With r²SCAN+SOC, we obtain for a neutral Pt vacancy (site 3 of 4) in NbPt9Zn2 (space group P4/mmm) (24-atom cell) an electronic DOS in a window of about ±0.4 eV centered on the Fermi energy of 0.634 states/eV per atom.

Calculations on Au substituting for Mg (site 2 of 2) in Mg4NiZn (space group Fmmm) (1 in 16) with DFT (PBEsol) yield an a-axis length of 8.980 Å, a unit-cell edge length b of 8.948 Å, a cell parameter along the c axis of 10.72 Å, an average distance from the dopant site to its 13 nearest neighbors of 2.976 Å and an atomic volume change ΔΩ/Ω<sub>0</sub> of -1.784 %.

With DFT (LDA), we obtain for the (100) surface of Ti3GaN (space group P4/mbm) (5.7 Å film) an electronic DOS in a window of about ±0.2 eV centered on the Fermi energy of 1.119 states/eV per atom.

Calculations on trigonal PtMnBaO<sub>6</sub> (space group No. 149) with hybrid DFT (HSE06) yield a theoretical width of the largest electronic gap close to E<sub>F</sub> of 1.842 eV, a theoretical electronic gap between occupied and empty levels of 1.012 eV and a maximum local spin moment of 2.867 Bohr magnetons.

Calculations on Pb2Sn2SSe3 (space group P4mm) with DFT (r2SCAN) yield an a-axis length of 4.280 Å and a cell parameter along the c axis of 12.22 Å.

With DFT (PBEsol), we obtain for K2Al2SeSTe2 (space group C2) an ε<sub>s</sub> of 9.1.

With optB88-vdW, we obtain for a (10-11) slab of rhombohedral AuRh<sub>2</sub>Y<sub>4</sub> (space group No. 166) (film thickness 12.4 Å) a WF of 2.41 eV.

Calculations on a neutral Zr vacancy (next to 12 Co and 4 Zr) in Zr3NbCo8 (space group Cm) (36-atom cell) with DFT (r2SCAN) (remark: doubtful: the average over energy may be far from the value at the Fermi level itself, and can even change the other way) yield an electronic DOS in a window of about ±0.4 eV centered on the Fermi energy of 1.274 states/eV per atom.

With vdW-DF, we obtain for the (010) surface of NiWO4 (space group P2/c) (16.9 Å film) (remark: not the ground state) a conduction band minimum below the vacuum level of 6.86 eV.

With DFT (r2SCAN), we obtain for a neutral missing nickel atom (Va<sub>Ni</sub>) in tetragonal ZnNi<sub>2</sub>V (space group No. 123) (supercell of 32 atoms) an electronic DOS in a window of about ±0.4 eV centered on the Fermi energy of 0.703 states/eV per atom.

Experimentally, In (I4/mmm) has a work function of 4.12 eV. With hybrid DFT (HSE06), we obtain for a (001) slab of cubic In (space group No. 213) (film thickness 8.1 Å) a WF of 3.93 eV.

With DFT (r2SCAN), we obtain for an antimony-on-selenium substitution (SbSe) (site 4 of 6) in a sheet of WZrPdSe<sub>6</sub> (1 in every 18 substituted) an electronic DOS in a window of about ±0.4 eV centered on the Fermi energy of 0.262 states/eV per atom.